DFT results

Boltzmann transport at a constant relaxation time (r2SCAN's bands fitted to HSE06's, with spin-orbit coupling) run on Heusler Ru2TaAl (space group Fm-3m), temperature: 300, bands: hse06, doping: 20 finished: Seebeck coefficient with 10²⁰ holes per cm³ at 300 K from the bands alone = 88 μV/K, conductivity mass with 10²⁰ holes per cm³ at 300 K = 0.33 mₑ, complexity factor with 10²⁰ holes per cm³ at 300 K = 2.9, peak power factor with holes at 300 K for 10 fs = 6.9 μW/(cm K²), peak power factor with holes at 300 K for 10 fs along the best axis = 6.9 μW/(cm K²), ratio of the best axis's peak power factor with holes at 300 K to the worst axis's at that doping = 1.0
r2SCAN+rVV10 run on WO3(0 1 0) surface (space group Pnma, #62) finished: semilocal ionisation energy = 9.00 eV, semilocal electron affinity = 7.24 eV; vs lab value: WO3 (P21/c): electron affinity = 6.4 eV
r2SCAN run on W25CuSi49 (space group I4mm, #107) finished: density = 9.96 g/cm³, cohesive energy = 6.05 eV/atom, states at Fermi level = 0.191 per eV per atom
DD-r2SCANH with spin-orbit coupling run on TaO(AsO4) (space group Pnma, #62) finished: calculated band gap = 6.07 eV
r2SCAN run on Sc3Hf2B4N3(10-14) surface (space group P3m1, #156) finished: surface energy = 2.08 J/m2
r2SCAN+rVV10 run on CsBe8Hf8Te8 (space group P2/m, #10) finished: net moment = 0.00 μB/atom
r2SCAN run on ReTeS (space group F-43m) finished: energy of formation = -0.44 eV/atom
r2SCAN run on VB2 (space group I41/amd, #141) finished: bulk modulus = 300 GPa; vs lab value: VB2 (P6/mmm): bulk modulus = 262 GPa (high-pressure X-ray diffraction)
r2SCAN run on AlBN2(2 1 0) surface (space group Pna21, #33) finished: surface energy = 1.73 J/m2
r2SCAN run on defect chalcopyrite ZnGa2S4 (space group I-4) finished: electronic permittivity = 5.50, lowest optical vibration at Γ = 110 cm⁻¹, highest vibration at Γ, with the longitudinal shift = 397 cm⁻¹
r2SCAN run on SrNi2In3 (space group P6/mmm), (10-10) surface, no spin finished: surface energy = 0.87 J/m2
r2SCAN run on ZrMnP (space group Pnma, #62) finished: shear modulus = 111 GPa, Young's modulus = 271 GPa
r2SCAN run on La3Ga3Mo2O12 (space group P1, #1) finished: volume = 13.2 Å³/atom
r2SCAN run on ScW3N6 (space group P63/mcm) finished: energy of formation = -0.89 eV/atom
r2SCAN run on L10 NiPt(0 0 1) surface finished: work function = 4.24 eV
HSE06 run on Li12Mg3Hf2Zr7N18 (space group C2/m, #12) finished: calculated band gap with spin-orbit coupling = 2.41 eV
r2SCAN run on CsAg2I3 (space group Cmcm, #63) finished: net moment = 0.00 μB/atom
r2SCAN run on Hf2TiTa5Au2 (space group Pmma, #51) finished: energy of formation = -0.19 eV/atom
r2SCAN run on NaLiO (space group P4/nmm), (001) surface finished: surface energy = 0.51 J/m2
r2SCAN+rVV10 run on K2Ba4C12H7 (space group P-3m1) finished: density = 3.44 g/cm³, energy above competing phases = 21 meV/atom, cohesive energy = 5.08 eV/atom, states at Fermi level = 0.13 per eV per atom
r2SCAN run on Na2Y2B2TeO10 (space group P21/c) finished: energy above competing phases = -18 meV/atom
the study of a defect in HSE06 (with r2SCAN+rVV10's lattice and size correction) run on Sr3Hg9TeS11 (space group P1), S vacancy finished: defect's donor level by HSE06, below the conduction-band bottom = 1.97 eV, defect's acceptor level by HSE06, above the valence-band top = 1.95 eV, distance of the anion vacancy's deepest level from a band edge, by HSE06 = 0.36 eV
r2SCAN run on UPt6Al (space group Cmmm, #65) finished: largest atomic moment = 1.49 μB, magnetisation = 0.13 T, size of the spin polarisation at Fermi level = 62 %, lead of parallel spins over the best other order = 7 meV per magnetic atom
r2SCAN+U, scaled to measurement run on Mg2SnO4 (space group P4122, #91) finished: energy of Mn²⁺'s emission from r2SCAN+U = 2.54 eV
r2SCAN run on LaLu(CN2)3 (space group R3c) finished: energy of formation = -0.90 eV/atom
r2SCAN run on ThWCoSi2 (space group Cccm, #66) (remark: the magnetic order is undecided) finished: net moment = 0.18 μB/atom
HSE06 run on Sr19O18(O2) (space group P4/n, #85) finished: calculated least direct gap = 4.24 eV
r2SCAN run on Nd6O7Se2(01-13) surface (space group P-3m1, #164) (remark: on (01−13), C next to Nd, H to O) finished: energy of CH4's fragments side by side in r2SCAN = 0.33 eV
r2SCAN run on Cu29Se16 (space group P-1, #2) finished: net moment = 0.00 μB/atom
r2SCAN run on Fe2SiB2 (space group Cmmm, #65) finished: energy of formation = -0.13 eV/atom
r2SCAN run on Zr3Ge (space group P42/n) finished: energy of formation = -0.60 eV/atom
r2SCAN run on Cu11Sb3 (space group Amm2, #38) finished: energy of formation = 0.09 eV/atom